1. Sr₂AuO₂F (space group R-3m): r2SCAN volume 19.2 Å³/atom
2. ordered Hf₀.₅Ti₀.₅WO₄ (space group Cmmm): r2SCAN volume 11.4 Å³/atom
3. NaInSi (space group P4/nmm): LDA volume 23.2 Å³/atom
4. NbRu₂Pt (space group P4/mmm): PBEsol volume 14.5 Å³/atom
5. CaAlNi₄ (space group F-43m): HSE06 volume 13.5 Å³/atom
6. Cu₂Si (space group Fm-3m): PET-OMat-S (machine-learned potential) volume 14.1 Å³/atom
7. Al₃P₂As (space group P-4m2), at 1 GPa: r2SCAN volume 21.0 Å³/atom
8. Mg4SeTe3 (space group I-42m), -1.6% biaxial strain in the (001) plane: PET-OMat-S+D3(BJ) (machine-learned potential) volume 30.7 Å³/atom
9. NiPTe (space group P3m1): r2SCAN+rVV10 volume 18.1 Å³/atom
10. Zr₃N₂O₃ (space group Cmcm): PBEsol volume 14.1 Å³/atom
11. Mg₂AgZn₂Hg (space group C2/m): BEEF-vdW volume 19.6 Å³/atom
12. TiGeSi₂O₈ (space group Immm), -1.6% isotropic strain within the (001) plane: PBEsol volume 8.6 Å³/atom
13. 3R-MoS₂ (space group R3m), -2% strain applied along the [1-100] axis: rVV10 volume 18.2 Å³/atom; vs measured: unstrained MoS2 (R3m): volume 17.68 Å³/atom (diffraction)
14. Y₂NaAgS₄ (space group Pm): r2SCAN volume 23.6 Å³/atom
15. ScLa₂Zn₃ (space group P4/mmm): r2SCAN volume 23.4 Å³/atom
16. Y₄ZrAl₅ (space group P4/mmm): PBEsol volume 21.9 Å³/atom
17. TiNBr (space group R-3m): rVV10 volume 16.6 Å³/atom; vs measured: TiNBr (Pmmn): volume 18.26 Å³/atom (diffraction)
18. MgHgTeSe (space group Cm): HSE06 volume 30.9 Å³/atom
19. Mg₂ZnTe₃ (space group P6₃/mcm): PET-OMAD-S (machine-learned potential) volume 27.1 Å³/atom
20. Mo3W2Ru (space group P4/mmm): HSE06 volume 15.3 Å³/atom
21. Pb₄MgS₅ (space group R-3m), at 1 GPa: PET-MAD-S 1.6 (machine-learned potential) volume 24.5 Å³/atom
22. ordered Hg₀.₅Zn₀.₅SnTe₂ (space group C2/m): HSE06 volume 28.6 Å³/atom
23. HfNbSnC (space group P-3m1): optB88-vdW volume 16.9 Å³/atom
24. AuBiO₄ (space group I-4): mBEEF volume 16.6 Å³/atom
25. Sc₂SbAsO₆ (space group R3m), +1.6% isotropic strain within the (10-10) plane: HSE06 volume 15.0 Å³/atom
26. ordered In₀.₅Al₀.₅As₀.₂₅P₀.₇₅ (space group P3m1): vdW-DF3-opt1 volume 23.6 Å³/atom
27. RhSn2 (space group Fm-3m), -2% biaxial strain in the (001) plane: N12 volume 20.7 Å³/atom; vs measured: unstrained RhSn2 (I4/mcm): volume 19.37 Å³/atom (diffraction)
28. rock-salt GaTe (space group Fm-3m): HSE06 volume 25.1 Å³/atom; vs measured: GaTe (C2/m): volume 29.94 Å³/atom (diffraction)
29. LiMg₂GaS₄ (space group I-42m): r2SCAN+D4 volume 21.2 Å³/atom
30. orthorhombic RuB₂, -0.5% isotropic strain within the (100) plane: MACE-MPA-0 (machine-learned potential) volume 8.8 Å³/atom; vs measured: unstrained RuB2 (Pmmn): volume 8.97 Å³/atom (diffraction)
31. antifluorite Mg₂C: LDA volume 13.1 Å³/atom
32. HfZrTiTeSe5 (space group P1): HSE06+D3(BJ) volume 23.5 Å³/atom